{"formula": "zinc-blende boron arsenide", "case": "uniaxially strained by +1.5% along [001]", "xc": "r²SCAN", "atomic volume [Å³/atom]": 13.8, "experimental value": "unstrained BAs (F-43m): volume 13.63 Å³/atom (diffraction)"}
{"formula": "Al3GaN3P", "sg": "No. 38", "case": "pressurized to 6 GPa", "xc": "LDA", "atomic volume [Å³/atom]": 12.0}
{"formula": "PdHgF6", "sg": "R-3", "xc": "r²SCAN", "atomic volume [Å³/atom]": 13.9}
{"formula": "LaOPZn", "sg": "No. 166", "xc": "PBEsol", "atomic volume [Å³/atom]": 17.9}
{"formula": "rock-salt vanadium carbide", "sg": "No. 225", "xc": "PET-OMat-S (machine-learned potential)", "atomic volume [Å³/atom]": 9.0, "experimental value": "volume 9.14 Å³/atom (diffraction)"}
{"formula": "CHf2N2Ti", "sg": "No. 139", "xc": "PBEsol", "atomic volume [Å³/atom]": 11.0}
{"formula": "Al2HfMg", "sg": "No. 123", "xc": "revTPSS", "atomic volume [Å³/atom]": 17.8}
{"formula": "CaMgC3", "sg": "Pmn21", "xc": "TM", "atomic volume [Å³/atom]": 14.4}
{"formula": "CdPb4STe4", "sg": "No. 166", "case": "uniaxially strained by +2% along [1-100]", "xc": "r²SCAN", "atomic volume [Å³/atom]": 31.9}
{"formula": "Ca3Se2Te", "sg": "No. 164", "case": "pressurized to 1 GPa", "xc": "LDA", "atomic volume [Å³/atom]": 25.7}
{"formula": "β-ZrSi", "sg": "Cmcm", "xc": "OFR2", "atomic volume [Å³/atom]": 17.4, "experimental value": "volume 17.49 Å³/atom (diffraction)"}
{"formula": "BaH4Pt", "sg": "No. 71", "xc": "LDA", "atomic volume [Å³/atom]": 13.1}
{"formula": "Zn2STe", "sg": "P3m1", "case": "+3% uniaxial strain along [0001]", "xc": "Stillinger-Weber (force field)", "atomic volume [Å³/atom]": 24.7}
{"formula": "Cd2S3Se3Zn4", "sg": "No. 156", "xc": "r²SCAN", "atomic volume [Å³/atom]": 23.0}
{"formula": "Ca3F2Ge", "sg": "No. 63", "xc": "MS1", "atomic volume [Å³/atom]": 22.1}
{"formula": "ordered Cd0.6Hg0.4S", "sg": "No. 160", "case": "uniaxially strained by -1% along [0001]", "xc": "HSE06", "atomic volume [Å³/atom]": 25.6}